Simulation summary

Crystal  Symmetry  System  Method  Result  experiment
AlScBa2Te5  Cmc21  -  DD-RSH-CAM with spin-orbit coupling  calculated excess of the least direct gap over the band gap by DD-RSH-CAM 0.14 eV  -
Ba2MnSiO6  Pmc21  -  r²SCAN+U  energy of formation -2.87 eV per atom  -
CoSr2LiN2  P42/mnm  -  DFT-r2SCAN  energy of formation -0.66 eV per atom  -
Na2ReCl6  P-31m  -  r²SCAN+rVV10  volume 25.2 Å³ per atom  -
CoVH  Pmma  -  DFT-r2SCAN  volume 8.6 Å³ per atom  -
PtNiV  Imm2  -  DFT-r2SCAN  volume 12.8 Å³ per atom  -
Li2KSb  Pmmn  -  DFT-PBE  energy of formation -0.58 eV per atom  -
TaTl3S4  P63  -  DFT-HSE06  calculated band gap 3.51 eV  TaTl3S4 (I-43m): optical gap 2.6 eV (optical transmittance edge)
Cr2AsP3  C2/m  -  DFT-r2SCAN  energy of formation -0.37 eV per atom  -
Na3SbO4  P2/c  -  DFT-HSE06  calculated least direct gap 4.15 eV  -
CsLiSi2  Fd-3m  -  DFT-r2SCAN  volume 30.4 Å³ per atom  -
Mg3(O2)4  R-3m  -  r²SCAN+rVV10  energy of formation -1.44 eV per atom  -
GdMg4Au4  I4/mmm  -  DFT-r2SCAN  volume 19.2 Å³ per atom  -
LiMoF5  P4/n  -  DFT-r2SCAN  volume 13.5 Å³ per atom  -
Al3Bi2Na2F17  P-1  NM calculation  r²SCAN+rVV10  shear modulus 33.8 GPa; Young's modulus 81.9 GPa  -
HoAgSe2  P3m1  -  DFT-r2SCAN  energy of formation -1.41 eV per atom  -
GaSe  P-6m2  -  DD-RSH-CAM with spin-orbit coupling  calculated band gap 2.18 eV  band gap 2.1 eV (layered bulk, photoluminescence)
InLiRb2F6  C2/c  -  DFT-r2SCAN  energy of formation -2.96 eV per atom  -
SnFeRh2  Fm-3m  -  DFT-r2SCAN  energy of formation -0.33 eV per atom  -
CdEuSi  P63/mmc  -  DFT-r2SCAN  shear modulus 34.5 GPa; Young's modulus 83 GPa  -
CaAl2O4  R3m  -  DFT-r2SCAN  density 1.97 g/cm³; energy above competing phases 163 meV/atom; cohesive energy 6.11 eV/atom  CaAl2O4 (P21/c): density 2.98 g/cm³ (printed as relative density)
KGd4N4F  I4/m  -  DFT-r2SCAN  density 7.63 g/cm³; energy above competing phases 169 meV/atom; cohesive energy 5.54 eV/atom  -
InGaSe2  R3m  -  DFT-r2SCAN  electronic permittivity by r2SCAN 7.19  -
Pu3Si  Pm-3m  -  DFT-r2SCAN  density 13.27 g/cm³; energy above competing phases -90 meV/atom; cohesive energy 4.08 eV/atom; states at Fermi level 1.74 per eV per atom  -
ordered CaCd1.5Zn0.5  P63/mmc  -  DFT-r2SCAN  net moment 0.00 μB per atom  -
Mo2UB6  Immm  NM calculation  DFT-r2SCAN  calculated band gap 0.00 eV  -
Ga6Ag2Pd  P-3m1  -  DFT-r2SCAN  bulk modulus 73 GPa  -
PbZnCs2  Cmcm  -  r²SCAN+rVV10  energy of formation -0.23 eV per atom  -
Gd2RbF7  P4/mbm  -  DFT-PBE  volume 17.7 Å³ per atom  -
NH12AlSeO12  R3  -  a learned potential, on a structure that the potential relaxed and DFT didn't  volume by a learned potential, on a structure that it relaxed and DFT didn't 9.23 Å³ per atom; formation energy by a learned potential, on a structure that it relaxed and DFT didn't -1.178 eV per atom; energy above rivals by a learned potential, on a structure that it relaxed and DFT didn't 48 meV per atom  -
PtHgO2  P21/c  -  r²SCAN+D4  energy of formation -0.49 eV per atom  -
SrSeO3  P21/m  -  r²SCAN+rVV10  volume 15.0 Å³ per atom  volume 15.29 Å³/atom (295 K, diffraction)